compound	space group	case	theory	result	measured
stannite CZGSe	-	uniaxially strained by +2% along [110]	BLYP	computed band-gap energy 0.00 eV	unstrained Cu2ZnGeSe4 (tetragonal): band gap = 1.63 eV
C30H12O4	P-1	under 6 GPa	HSE06+D3	a-axis length 8.410 Å; cell parameter along the b axis 8.977 Å; cell length c 11.13 Å; volumetric mass density 1.996 g/cm3; average nearest-neighbor distance 1.207 Å; distance from hydrogen to the closest atom in its first coordination shell 1.072 Å	C30H12O4 (P-1): a = 9.009, b = 9.437, c = 12.056 Å (single crystal, 298 K, synchrotron single-crystal X-ray diffraction, on the paper's own axes)
zirconium tungsten chromium carbide (ZrW2CrC4)	R3m	-	MVS	magnetic moment 0.23 μ_B/atom	-
BaVP2	P4/nmm	-	PBEsol	magnetic moment 0.10 μ_B/atom	-